First-principles data

LDA gives NaNCO (space group R3m) (at 5 GPa) a calculated E_g^dir of 4.610 eV.
GW (G0W0@PBE) predicts that AlInP2 (space group P3m1) (-4.5% (0001) biaxial strain, out-of-plane dimension fixed) has a calculated E_g^dir of 2.515 eV. In the lab, Al0.5In0.5P (alloy, F-43m) shows a smallest direct gap of 2.61 eV (film, 6e+17 carriers per cm³, p-type cladding layer in laser structure, photoreflectance).
r²SCAN gives boron subphosphide (B6P) (space group R-3m) a calculated E_g^dir of 2.744 eV.
mBJ gives zinc-blende beryllium telluride (+2.25% (001) biaxial strain, out-of-plane dimension fixed) a calculated E_g^dir of 4.126 eV. Experimentally, unstrained BeTe (F-43m) has a smallest direct gap of 4.2 eV.
HSE06@PBE predicts that 2H-carborundum (-2.25% (10-10) biaxial strain, out-of-plane dimension fixed) has a calculated E_g^dir of 5.038 eV. Experiment gives unstrained SiC (3C, F-43m) a smallest direct gap of 6.0 eV (298 K).
TASK gives macedonite (lead titanium oxide) ((001) biaxial strain, ε = +1.6%) a calculated E_g^dir of 2.772 eV.
HSE06 gives cubic boron monoarsenide (space group F-43m) a calculated E_g^dir of 4.181 eV. In experiments on it, the smallest direct gap is 4.12 eV (298 K, ellipsometry).
HSE06 gives antifluorite dimagnesium silicide (uniaxial [110] strain of -0.75%) a calculated E_g^dir of 2.592 eV. In experiments on unstrained Mg2Si (fluorite, Fm-3m), the smallest direct gap is 2.1 eV (Γ15 to Γ1 transition, from optical spectra).
GW (G0W0@PBE) gives cubic BaCl2 (space group Fm-3m) (at 2 GPa) a calculated E_g^dir of 8.087 eV.
SCAN predicts that RhNaRb2F6 (space group Fm-3m) (at the lattice parameters of K2NaRhF6) has a calculated E_g^dir of 2.727 eV.
rSCAN predicts that NaSbTe2 (space group R-3m) has a calculated E_g^dir of 1.251 eV. In the lab, NaSbTe2 (alloy, Fm-3m) shows a band gap of 0.47 eV.
PBE predicts that stishovite (silicon(IV) oxide) (space group P42/mnm) (uniaxial [110] strain of -2%) has a calculated E_g^dir of 5.557 eV. When unstrained SiO2 (P42/mnm) is measured, the optical gap is 8.75 eV (single crystal, 290 K, optical absorption threshold).
rev-vdW-DF2 predicts that magnesium tin nitride (MgSnN2) (space group R-3m) has a calculated E_g^dir of 1.988 eV. When MgSnN2 (alloy, Fm-3m) is measured, the band gap is 2.3 eV.
revTPSS predicts that YAlN2 (space group P3m1) (at 6 GPa) has a calculated E_g^dir of 2.638 eV.
revPBE predicts that zinc-blende indium monophosphide (uniaxial [001] strain of -0.75%) has a calculated E_g^dir of 0.373 eV. In the lab, unstrained InP (zincblende, F-43m) shows a band gap of 1.42 eV (0 K).
GW (G0W0@PBE) gives antifluorite diberyllium carbide a calculated E_g^dir of 5.304 eV.
WC gives zinc-blende SiGe ((001) biaxial strain, ε = -1%) a calculated E_g^dir of 1.690 eV.
PBE0@PBE predicts that GeSiC2 (space group R3m) ((0001) biaxial strain, ε = +0.8%) has a calculated E_g^dir of 3.576 eV.
HSE06 predicts that AlScN2 (space group P3m1) has a calculated E_g^dir of 4.648 eV.
PBE0@PBE gives zircon-type hafnium(IV) silicate a calculated E_g^dir of 8.617 eV.
GLLB-SC predicts that zinc silicon nitride (ZnSiN2) (space group R3m) has a calculated E_g^dir of 1.886 eV.
HSE06 gives AlSc2N3 (space group P-3m1) a calculated E_g^dir of 3.045 eV.
MS2 predicts that GaBP2 (space group P3m1) ((0001) biaxial strain, ε = +3%) has a calculated E_g^dir of 1.208 eV.
RPBE gives SnSi3 (space group P3m1) (remark: doubtful: the gap is so narrow that the bands may be crossed or inverted) a calculated E_g^dir of 0.031 eV.
PBE gives Zn3CdO4 (space group P-43m) (at the lattice parameters of MgZn3O4) a calculated E_g^dir of 0.356 eV. Experimentally, Zn3CdO4 (alloy, P63mc) has a band gap of 2.46 eV (film, near-band-edge luminescence).
PBEsol predicts that 3C-aluminium nitride has a calculated E_g^dir of 4.069 eV. When AlN (F-43m) is measured, the smallest direct gap is 5.93 eV (film, spectroscopic ellipsometry).
GW (G0W0@PBE) gives c-boron nitride (+1% (001) biaxial strain, out-of-plane dimension fixed) a calculated E_g^dir of 10.83 eV. In experiments on BN (hexagonal (layered), P63/mmc), the smallest direct gap is 6.42 eV (film, 300 K, photocurrent excitation spectroscopy).
PBE gives BPSe4 (space group I-4) a calculated E_g^dir of 1.477 eV.
HSE06 gives YScN2 (space group P4/nmm) (at the lattice parameters of ScInN2) a calculated E_g^dir of 0.857 eV.
PBEsol gives antifluorite dilithium selenide (space group Fm-3m) (uniaxial [111] strain of +1%) a calculated E_g^dir of 3.299 eV.
HSE06@PBE gives NaN3 (space group R-3m) (+3% uniaxial strain along [0001]) a calculated E_g^dir of 5.608 eV.
HSE06@PBE gives AlGa2N3 (space group Imm2) a calculated E_g^dir of 3.789 eV. Experimentally, AlGa2N3 (alloy, P63mc) has a band gap of 4.09 eV (film, photoluminescence peak).